r²SCAN run on NbRu2 [I4/mmm, tetragonal], in the MoRu2 lattice finished: mean nearest-neighbour distance = 2.599 angstrom, average distance from the Nb site to its 12 nearest neighbors = 2.788 angstrom
PBEsol run on Ru2GeSi [P4/mmm] finished: C44 = 73.87 GPa, isotropically averaged Drude plasma energy = 5.873 eV, in-plane Drude plasma frequency = 6.140 eV, ħω_p,c = 5.297 eV, orientation-averaged ρλ product = 15.31 10⁻¹⁶ Ω m², resistivity–mean free path product in the basal plane = 14.29 10⁻¹⁶ Ω m²
HSE06 run on KF [Fm-3m, cubic], at a pressure of 15 GPa finished: calculated bandgap energy = 9.88 eV [measured: KF (NaCl structure, Fm-3m) at ambient pressure: band gap = 11.0 eV (approximate value)]
mBJ run on AlB2P2As [I-4m2, tetragonal] finished: mh* (harmonic average over directions) = 0.345 mₑ
PBEsol run on Nb2MoRu [P4/mmm] finished: bulk modulus K = 245 GPa
PBEsol run on tetragonal BaO2 [I4/mmm], at 10 GPa finished: cell volume per atom = 14.5 Å3/atom [measured: BaO2 (I4/mmm) at ambient pressure: volume = 16.33 Å³/atom (diffraction)]
PBEsol run on CsCl-type ScAg, at a pressure of 10 GPa finished: DOS within ~0.2 eV of EF = 0.812 states/eV per atom, Fermi velocity averaged over the Fermi surface = 4.580 10⁵ m/s, isotropically averaged Drude plasma energy = 5.335 eV, orientation-averaged ρλ product = 9.157 10⁻¹⁶ Ω m²
HSE06@PBE run on 2H-SiC [P63mc], +0.5% biaxial strain in the (10-10) plane finished: calculated Eg (direct) = 5.056 eV [measured: unstrained SiC (cubic, F-43m): smallest direct gap = 6.0 eV (300 K)]
PBEsol run on SnSiO4 [Cmmm, orthorhombic], in the SnGeO4 lattice finished: mh* (harmonic average over directions) = 1.468 mₑ
PBEsol run on CrMo3 [Fm-3m, cubic] finished: cell volume per atom = 14.4 Å3/atom
PBEsol run on rock-salt MgS [Fm-3m], +3% uniaxial strain along [001] finished: cell volume per atom = 17.7 Å3/atom [measured: unstrained MgS (Fm-3m): volume = 17.61 Å³/atom (diffraction)]
PBE run on ZrVC2 [R-3m, rhombohedral] finished: cell volume per atom = 10.9 Å3/atom
SevenNet-0 (machine-learned potential) run on NbCo2Al [P4/mmm] finished: C44 = 46.88 GPa, polycrystalline Poisson's ratio ν (Hill average) = 0.405, longitudinal wave speed cL in a polycrystal = 6.139 km s⁻¹, transverse elastic wave velocity in the polycrystal = 2.458 km s⁻¹, θD^el = 351.5 K
PBEsol run on zinc-blende BP, uniaxial strain ε = +0.5% along [111] finished: energy relative to the unstrained structure = 0.294 meV/atom, uniaxial stress (tension positive) = 2.037 GPa
LDA run on ScInN2 [R-3m, rhombohedral] finished: C13 = 113.2 GPa, C33 = 378.5 GPa, C44 = 91.03 GPa, polycrystalline Poisson's ratio ν (Hill average) = 0.266, longitudinal wave speed cL in a polycrystal = 7.362 km s⁻¹, transverse elastic wave velocity in the polycrystal = 4.155 km s⁻¹
SevenNet-l3i5 (machine-learned potential) run on GaInSb2 [C222] finished: bulk modulus K = 47 GPa